{"formula": "tetragonal La2ScAg", "sg": "I4/mmm, tetragonal", "xc": "PET-OMat-S (machine-learned potential)", "remark": "without LO-TO splitting", "ω_max(Γ) [1/cm]": 145}
{"formula": "hexagonal CsPbCO3H", "sg": "P-6m2, hexagonal", "case": "under an applied pressure of 1.5 GPa", "xc": "DFT-LDA", "electron band mass [m0]": 0.09}
{"formula": "triclinic C14H12N2Se4", "sg": "P-1, triclinic", "case": "under an applied pressure of 2 GPa", "xc": "HSE06+D3", "calculated E_g (direct) [eV]": 1.265, "direction-averaged hole mass m_h (harmonic mean) [m0]": 2.063}
{"formula": "rhombohedral Hf3NbS8", "sg": "R-3m, rhombohedral", "xc": "AM05", "density of electronic states g(E) within roughly 0.4 eV on either side of the Fermi level [states/eV per atom]": 0.304}
{"formula": "Sr2CuSb2O8", "sg": "C2/m", "xc": "PBEsol+DMFT", "maximum dynamically screened moment of a d shell in the paramagnetic state [Bohr magnetons]": 0.843, "largest instantaneous d-shell moment m_inst [Bohr magnetons]": 0.936}
{"formula": "trigonal SrTa2O6", "sg": "P-31m, trigonal", "case": "(10-10)-plane biaxial strain: +1.2%", "xc": "MS0", "remark": "doubtful", "electron band mass [m0]": 1.70}
{"formula": "tetragonal Ag2TlInS4", "sg": "I-4, tetragonal", "xc": "HSE06 hybrid DFT", "calculated E_g (direct) [eV]": 0.890}
{"formula": "monoclinic H4MnO2Cl2", "sg": "C2/m, monoclinic", "case": "+3% strain applied along the [001] axis", "xc": "mBJ", "remark": "not the ground state", "largest on-site spin moment [Bohr magnetons]": 4.539}
{"formula": "monoclinic Fe2P2O7", "sg": "C2/m, monoclinic", "case": "+1% strain applied along the [010] axis", "experimental value": "unstrained Fe2P2O7 (P21/c): volume = 11.11 Å³/atom (298 K, diffraction)", "xc": "DFT-LDA", "volume per atom [Å3/atom]": 10.5}
{"formula": "WCo2Al", "sg": "Fm-3m", "case": "on the lattice of TaCo2Al", "xc": "PBEsol+DMFT", "maximum dynamically screened moment of a d shell in the paramagnetic state [Bohr magnetons]": 0.606, "largest instantaneous d-shell moment m_inst [Bohr magnetons]": 1.496, "QP mass enhancement": 1.907}
{"formula": "tetragonal Hf2MnPt9", "sg": "I4/mmm, tetragonal", "xc": "PET-OMat-S (machine-learned potential)", "remark": "not the ground state", "arithmetic mean of the Voigt and Reuss shear moduli [GPa]": 30.53, "aggregate Young's modulus Y (VRH) [GPa]": 87.56, "elastic constant C11 [GPa]": 313.3, "elastic constant C12 [GPa]": 168.2, "elastic constant C13 [GPa]": 182.3, "elastic constant C33 [GPa]": 305.5}
{"formula": "tetragonal Au5Cd4", "sg": "I4/mmm, tetragonal", "xc": "DFT (PBEsol)", "volume per atom [Å3/atom]": 18.2}